{"formula": "zinc-blende BP", "sg": "F-43m", "case": "-2.4% biaxial strain in the (110) plane", "expt.": "unstrained BP (F-43m): volume 11.68 Å³/atom (diffraction)", "xc": "LDA", "volume [Å³/atom]": 10.9}
{"formula": "Al5P3As2", "sg": "I-4m2", "xc": "PET-OMAD-S (machine-learned potential)", "formation energy [eV/atom]": -0.51}
{"formula": "Zn2TeS", "sg": "P4/mmm", "xc": "PBE", "volume [Å³/atom]": 20.5}
{"formula": "Ba2TiOF6", "sg": "Cc", "case": "+3% [010] uniaxial strain", "expt.": "unstrained Ba2TiOF6 (Cc): volume 15.49 Å³/atom (diffraction)", "xc": "PET-OMat-S (machine-learned potential)", "volume [Å³/atom]": 16.3}